DFT results

compound & space group & system & method & remark & result & observed \\
\hline
hexagonal Be₃Al₂Si₆O₁₈ & #192 & - & revPBE+D3 & - & high-frequency dielectric constant 2.52 & - \\
alpha-NaSbS₂ & - & - & MS2 & - & formation energy -0.75 eV per atom & - \\
tetragonal silver gallium telluride (AgGaTe₂) & #122 & - & HSE06+D3 & - & calculated smallest direct gap 1.38 eV & band gap = 1.32 eV (chalcopyrite, direct) \\
C15 HfV2 & Fd-3m & - & r²SCAN+D4 & in the listed cell's axes, as a mean over any domains of the calculated I4_1/amd structure & C11 179 GPa; C12 92.6 GPa; C13 92.6 GPa; C33 179 GPa; C44 30.3 GPa; C66 30.3 GPa & C11 = 128 GPa (Laves C15, 200 K), C12 = 102 GPa (Laves C15, 200 K), C44 = 17 GPa (Laves C15, 200 K) \\
perovskite SmScO₃ & - & - & DFT-LDA & - & cell volume per atom 12.1 Å³ per atom & volume = 12.70 Å³/atom (diffraction) \\
LiBa4Ta3O12 & P63mc & - & HSEsol & - & calculated energy gap 4.68 eV & - \\
α-WB & I41/amd & - & BEEF-vdW & - & cell volume per atom 10.5 Å³ per atom & volume = 10.27 Å³/atom (diffraction) \\
W & Im-3m & - & vdW-DF3-opt2 & - & C33 538 GPa; C44 147 GPa; C66 147 GPa & C44 = 151.4 GPa (single crystal) \\
Fe2P-type Ni₂P & - & - & PET-OMATPES (a learned potential that was trained on r²SCAN), at its own relaxed structure and not DFT's & - & cell volume per atom 10.9 Å³ per atom & volume = 11.17 Å³/atom (diffraction) \\
CrB & Cmcm & - & PBE+D3 & - & site-resolved spin magnetic moment of Cr 0.00 μB & - \\
pyrite-type PtSb2 & Pa-3 & - & HSE06+D3 & - & calculated smallest direct gap 0.40 eV & smallest direct gap = 0.4 eV \\
monoclinic KLuW₂O₈ & - & - & DFT (PBE) & the highest of several in any direction & zone-center LO phonon frequency 906 cm⁻¹ & - \\
monoclinic niobium selenide (NbSe₃) & #11 & - & optB86b-vdW & - & polycrystalline shear modulus G 25.7 GPa; orientation-averaged Young's modulus 64.8 GPa; isotropic Poisson ratio ν 0.262; C11 55.3 GPa; C12 19.1 GPa; C13 28.3 GPa & Young's modulus = 250 GPa (298 K, along chain axis, vibrating reed) \\
Pt2B & P63/mmc & - & DFT (PBEsol) & - & cell parameter a 2.900 Å; c 10.336 Å & - \\
tetragonal strontium gold silicide (SrAuSi₃) & #107 & - & PBE+D3 & - & cell parameter a 4.379 Å; c 9.882 Å & a = 4.409, c = 9.947 Å \\
CoPS3 & C2/m & - & DFT (PBEsol) & - & formation energy -0.31 eV per atom & - \\
orthorhombic barium ruthenium oxide (Ba₄Ru₃O₁₀) & #64 & - & PBE0 & in its own antiferromagnetic order & magnetic moment 0.00 μB per atom & - \\
Cu3Au-type CrPt₃ & - & - & optB88-vdW & - & cell parameter a 3.919 Å & a = 3.874 Å (quoted Cr-Cr distance along the cube edge) \\
rhombohedral rhenium chloride (ReCl₃) & #166 & - & revTPSS & it relaxed far from the starting structure & formation energy -0.65 eV per atom & formation enthalpy = -264 kJ/mol (298 K) \\
α-GeSe & Pnma & - & PBE0 & - & high-frequency dielectric constant 11.2 & - \\
monoclinic H₄B₂O₄ & #14 & - & DFT (PBEsol) & - & cell parameter a 7.870 Å; unit cell dimension b 7.523 Å; c 7.688 Å; β 122.20 ° & - \\
MgCu2-type CeAl₂ & - & - & revPBE & - & site-resolved spin magnetic moment of Ce 0.78 μB & ordered moment = 0.89 μB (for Ce, maximum value in modulated-moment structure) \\
rhombohedral CsIO₃ & #160 & - & DFT (PBEsol) & - & cell parameter a 6.517 Å; c 8.021 Å & a = 6.605, c = 8.087 Å (296 K, diffraction) \\
monoclinic GaTe & #12 & structure from r2SCAN with the rVV10 vdW correction & hybrid DFT (HSE06) & - & calculated energy gap 1.65 eV & band gap = 1.8 eV (layered, 0 K) \\